First-principles data

crystal  space group  system  theory  result  lab value
CuNi₇S₁₆  R3̄  -  r2SCAN  volume 15 Å³ per atom  -
GeMnV₆  Pm3̄  -  r2SCAN  formation energy -0.2 eV per atom  -
Co  Fm3̄m  -  r2SCAN  spin polarisation of the current, negative for the minority spin 36 %; lowest plasma frequency of any direction 7.99 eV; highest plasma frequency of any direction 7.99 eV; resistivity times mean free path 5.8 10⁻¹⁶ Ω m²; resistivity times mean free path, along the best axis 5.8 10⁻¹⁶ Ω m²; resistivity times mean free path, along the worst axis 5.8 10⁻¹⁶ Ω m²  Co (P63/mmc): product of resistivity and mean free path = 12.2 10⁻¹⁶ Ω m² (film, by Fuchs' model, Fuchs-Sondheimer fit of resistivity against thickness)
Ag₂AlGaTe₄  I4̄  neutral V_Ag  r2SCAN+rVV10  change of the net moment by a vacancy 0.00 μB  -